A sheet of Mo2ReS5Se was studied in MACE-MPA-0 (machine-learned potential), where its formation energy equals -0.7 eV per atom.
Within PBE+D3(BJ), the (112̄0) face of Al₂Ga₃As₃Sb₂ (space group R3m) (film 4.1 angstroms in thickness) is found to have an electron affinity of 3.5 eV.
Within PBE, the (001) face of α-cristobalite SiO₂ (film 8.9 angstroms in thickness) is found to have a calculated band gap of 3.6 eV. Experimentally, bulk SiO2 (amorphous, fused silica) has a band gap of 9.0 eV (298 K).
Within PBE+D3(BJ), an atomically thin sheet of α-V₂O₅ (number of layers: 1) is found to have an electron affinity of 6.7 eV. Experimentally, V2O5 (Pmmn) has an electron affinity of 6.46 eV.
Within PET-OMat-S (machine-learned potential), corundum-type V₂O₃ (remark: doubtful: it relaxed to a cell whose proportions differ from the given one's by over 8%) is found to have a volume of 11 Å³ per atom. Experiment gives it a volume of 9.86 Å³/atom (diffraction).
In4AsPO10 (space group P1) was studied in PBE, where its calculated band gap equals 1.8 eV.
Within LDA, the (100) face of MoW₄ (space group C2/m) (film 6.4 angstroms in thickness) (remark: doubtful: it includes the strain energy of another functional's geometry) is found to have a surface energy of 4.3 J/m².
Br replacing Se (Br_Se) in a sheet of WSe₂ (1 in every 24 substituted) was studied in revTPSS (remark: doubtful: the k-mesh, or the interpolation on it, may be too coarse), where its work function equals 3.7 eV.
Al replacing Rh (Al_Rh) (site 1 of 2) in IrRh₃O₈ (space group C2/m) (1 in every 6 substituted) was studied in RPBE (remark: doubtful: it includes the strain energy of another functional's geometry), where its substitution energy equals -4.7 eV.
The (11-20) surface of SnSi3 (space group R3m) (10.2 Å film, hydrogen-capped) was studied in PBE, where its ionization potential equals 4.6 eV.
TiHf₃C₄ (space group Cmmm) was studied in PW91 (remark: doubtful: it includes the strain energy of another functional's geometry), where its formation energy equals -1.0 eV per atom.
Within PBE+D3(BJ), an atomically thin sheet of GaIn₃Te₂Se₂ (space group Cm) (2 ML) (remark: doubtful) is found to have an electron affinity of 4.4 eV.
The (001) surface of Li4RhH4 (space group I4/m) (4.1 Å film) was studied in LDA, where its surface energy equals 0.9 J/m².
Within PBE, the (100) surface of ZrTiO4 (space group I-4m2) (3.9 Å film) is found to have a surface energy of 0.6 J/m².
The (112̄0) face of Al₂NP (space group P3m1) (film 10.5 angstroms in thickness) was studied in revPBE+D3(BJ) (remark: doubtful: it includes the strain energy of another functional's geometry), where its surface energy equals 0.7 J/m².
Cl replacing S (Cl_S) (next to 3 Mo) in MoTiS₄ (space group P6̄m2) (doped with 6.25% chlorine) was studied in r2SCAN+D3(BJ), where its density of states within about 0.4 eV of the Fermi level equals 0.231 states/eV per atom.
Within PBE, TiZrBa₂O₆ (space group P4mm) is found to have a volume of 14 Å³ per atom.
The (100) surface of PtNiGeSi (space group Pmn21) (10.7 Å film) was studied in PBEsol, where its mean distance to the nearest neighbour equals 2.338 Å, its distance between the film's outermost nuclei equals 9.033 Å and its shortest distance between two atoms equals 2.269 Å.
Within PBE+D3(BJ), Nb replacing Zr (Nb_Zr) in Zr₂HfSe₆ (space group P3̄m1) (doped with 12.5% niobium) is found to have a calculated gap between filled and empty levels of 0.000 eV.
Within PBEsol, Ge replacing Si (Ge_Si) in Mo₅B₂Si (space group Fmmm) (1 in every 4 substituted) is found to have a density of states within about 0.4 eV of the Fermi level of 0.621 states/eV per atom.
Within r2SCAN+rVV10, Ta replacing W (Ta_W) in WThB₄ (space group Cmmm) (1 in every 4 substituted) (remark: doubtful: it includes the strain energy of another functional's geometry) is found to have a substitution energy of -0.8 eV.
The (112̄0) face of Ti₂Zr (space group P6̄m2) (film 7.0 angstroms in thickness) was studied in PBEsol, where its work function equals 4.3 eV.
Within PET-OMat-S (machine-learned potential), a neutral Ti vacancy (V_Ti) in TiHfN₂ (space group Pmmn) (relative to the pure elements, supercell of 32 atoms) is found to have a formation energy of 2.7 eV.
A sheet of In5GaTe3Se3 (space group Cm) (1 layer) was studied in PBE+D3(BJ), where its electron affinity equals 4.1 eV.
Within r2SCAN, Sr substituting for Na in monoclinic NaOH (space group P21/m) (1 in 16) (remark: doubtful) is found to have a net spin moment of the cell of 0.111 μB and a largest spin moment on one atom of 0.002 μB.
Within PBE, the (110) surface of cubic SbNa3 (space group Fm-3m) (5.3 Å film) is found to have a calculated smallest direct gap of 0.281 eV. In the lab, SbNa3 (hexagonal, P63/mmc) shows a band gap of 1.1 eV (n-type photocathode).
Within AM05, the (100) face of CuNiCoMo (space group I4̄m2) (film 5.4 angstroms in thickness) is found to have a density of states within about 0.2 eV of the Fermi level of 1.348 states/eV per atom.
The (110) face of AuCo₂Mn (space group Pmm2) (film 8.6 angstroms in thickness) was studied in PBE, where its net magnetic moment equals 1.8 μB per atom.
A neutral N vacancy (V_N) in c-BN (supercell size: 32 atoms, chemical potential limit: B-rich) was studied in PBE, where its formation energy equals 5.4 eV.
HfZrSi2O8 (space group I-4m2) was studied in PBE0, where its calculated band gap equals 7.4 eV.
Within LDA, neutral Sb on the Se site (Sb_Se) in Sb₃AsSe₃ (space group R3m) (relative to the pure elements, supercell of 28 atoms) (remark: doubtful: it includes the strain energy of another functional's geometry) is found to have a formation energy of 0.9 eV.
Within PW91, a film, in (001) orientation, of WSi₂ (roughly 12 Å in thickness, outermost Si sites occupied by As) is found to have a density of states within about 0.2 eV of the Fermi level of 0.722 states/eV per atom.